Simulation summary

compound & space group & case & theory & result & expt. \\
\hline
LaMnAl$_{6}$ intermetallic & P4/mmm & AFM stacking of FM (110) layers & GGA-PBEsol & density of states within about 0.4 eV of the Fermi level 0.575 states/eV per atom; largest spin moment on one atom 1.958 μB; energy relative to the ferromagnetic start 56.60 meV per Mn atom & - \\
triclinic CuWO4 & P-1 & - & GGA-PBEsol & density of states within about 0.4 eV of the Fermi level 0.251 states/eV per atom; spin polarisation near the Fermi level -30.12 %; largest spin moment on one atom 0.588 μB & ordered moment 0.67 μB (for Cu) \\
scandium silver vanadium telluride Sc$_{3}$Ag$_{3}$VTe$_{8}$ & R-3m & - & HSE06 & density of states within about 0.4 eV of the Fermi level 0.195 states/eV per atom; spin polarisation near the Fermi level 10.85 %; largest spin moment on one atom 2.016 μB & - \\
TiSn2NbTe8 & P3m1 & - & optB88-vdW & density of states within about 0.4 eV of the Fermi level 0.664 states/eV per atom & - \\
Nb2Co2GeSi & Pmc21 & at 16 GPa & TM & density of states within about 0.4 eV of the Fermi level 0.495 states/eV per atom & - \\
ZrSn3S7Te & P3m1 & +0.8% uniaxial strain along [1-100] & HSE06 & density of states within about 0.4 eV of the Fermi level 0.115 states/eV per atom & - \\
lead tin mercury selenide PbSn$_{4}$HgSe$_{6}$ & P2/m & - & LAK & density of states within about 0.4 eV of the Fermi level 0.207 states/eV per atom & - \\
Y$_{4}$Au$_{4}$SiGe$_{3}$ & Cm & biaxially strained by -1.2% in the (010) plane & HISS & density of states within about 0.4 eV of the Fermi level 0.312 states/eV per atom & - \\
VPt$_{3}$Se$_{4}$Te$_{4}$ & P3m1 & AFM stacking of FM (0001) layers & r2SCAN+D3(BJ) & density of states within about 0.4 eV of the Fermi level 0.400 states/eV per atom; largest spin moment on one atom 1.869 μB; energy relative to the ferromagnetic start 0.93 meV per V atom & - \\
HfTiIr$_{4}$Zn$_{2}$ intermetallic & I-4m2 & (001) biaxial strain, ε$_{∥}$ = +1.6%, ε$_{⊥}$ = 0 & GGA-PBEsol & density of states within about 0.4 eV of the Fermi level 0.420 states/eV per atom; energy relative to the unstrained cell 10.60 meV/atom; mean in-plane stress, positive in tension 7.142 GPa & - \\
CdI2-type FeBr$_{2}$ & - & two-up, one-down spin sequence & r2SCAN+rVV10 & density of states within about 0.4 eV of the Fermi level 0.855 states/eV per atom; spin polarisation near the Fermi level -28.30 %; largest spin moment on one atom 3.552 μB; energy relative to the parallel start 90.02 meV per Fe atom & FeBr2 (CdI2-type, P-3m1): ordered moment 4.4 μB (for Fe) \\
lanthanum nickel phosphide La$_{2}$NiP & Pnma & - & r²SCAN & density of states within about 0.4 eV of the Fermi level 0.693 states/eV per atom; shear modulus (Hill average) 31.63 GPa; Young's modulus (Hill average) 81.99 GPa; Poisson's ratio (Hill average) 0.296; longitudinal speed of sound in a polycrystal 4.110 km/s; transverse speed of sound in a polycrystal 2.212 km/s & - \\